Calculated properties

orthorhombic Hf2 Ir1 Nb1 O8 (space group Cmm2, No. 35)
functional: DSH
computed energy band gap: 2.61 eV

La$_{6}$LuScO$_{2}$ (space group Fm$\bar{3}$m), +1% biaxial strain in the (001) plane
functional: r2SCAN
computed energy band gap: 0.00 eV

InAl4N2As3 (space group I-4m2), on the lattice of GaAl4N2As3
functional: HSE06
computed energy band gap: 0.00 eV

CaFe$_{2}$S$_{4}$ (space group I4/m)
functional: HSE03
computed energy band gap: 2.34 eV

Nb$_{2}$SnSSe$_{5}$ (space group P3m1)
functional: HSE06+D3(BJ)
computed energy band gap: 0.00 eV

SnSi$_{3}$CGe$_{3}$ (space group R3m)
functional: HSE12s+SOC
computed energy band gap: 0.00 eV

hexagonal InGaO$_{3}$, -2.25% uniaxial strain along [11-20]
functional: PBEsol
computed energy band gap: 1.54 eV
observed: unstrained InGaO3 (β-Ga2O3 type, C2/m): band gap = 3.3 eV (approximate)

HfSnPt$_{3}$Se$_{10}$ (space group P3m1), at 1.5 GPa
functional: OFR2
computed energy band gap: 0.00 eV

Rb$_{3}$NbSeTe$_{3}$ (space group R3m), +1.2% biaxial strain in the (0001) plane
functional: HSE06
computed energy band gap: 1.94 eV

ordered CdS$_{0.25}$Se$_{0.5}$Te$_{0.25}$ (space group I$\bar{4}$2m), on the lattice of Hg4SSe2Te
functional: HSE06
computed energy band gap: 1.47 eV

VTe2 (space group P-3m1), +1.2% shear strain between [1-100] and [0001]
functional: r2SCAN+SOC
computed energy band gap: 0.00 eV

Na$_{2}$SrI$_{4}$ (space group C2/m)
functional: LDA
computed energy band gap: 3.27 eV

Mn2Co3Tl (space group Cmmm)
functional: HISS
remark: doubtful: it relaxed to a cell whose proportions differ from the given one's by over 8%
computed energy band gap: 0.00 eV

MgGeP$_{2}$ (space group I$\bar{4}$2d), +1.6% uniaxial strain along [001]
functional: HISS
computed energy band gap: 2.50 eV
observed: unstrained MgGeP2 (sphalerite, F-43m): band gap = 2.0 eV

Ba$_{2}$AuP (space group R3m)
functional: LC-ωPBE
computed energy band gap: 5.14 eV

Ba$_{2}$HfSe$_{4}$ (space group I4/mmm)
functional: WC
computed energy band gap: 0.46 eV

C49 TiSi2 (space group Cmcm)
functional: OFR2
computed energy band gap: 0.00 eV
observed: band gap = 0 eV (C49, metallic, no gap)

RuSi (space group R$\bar{3}$m)
functional: HSE06
computed energy band gap: 0.00 eV
observed: RuSi (P213): band gap = 0.26 eV (electrical transport)

GeTiO$_{4}$ (space group C222$_{1}$), on the lattice of GeSiO4
functional: r2SCAN
computed energy band gap: 4.32 eV

TiSnTe$_{4}$ (space group P3m1), -1.5% biaxial strain in the (0001) plane
functional: HSE06
computed energy band gap: 0.00 eV

Ba2InTaO6 (space group Fm-3m)
functional: HSE06
computed energy band gap: 5.95 eV

MgH$_{2}$ (space group Fm$\bar{3}$m)
functional: HSE06
computed energy band gap: 0.00 eV

AgCuCdSiS$_{4}$ (space group I$\bar{4}$)
functional: HSE06
computed energy band gap: 2.15 eV

Ag$_{3}$Ga (space group P$\bar{6}$m2)
functional: rSCAN
computed energy band gap: 0.00 eV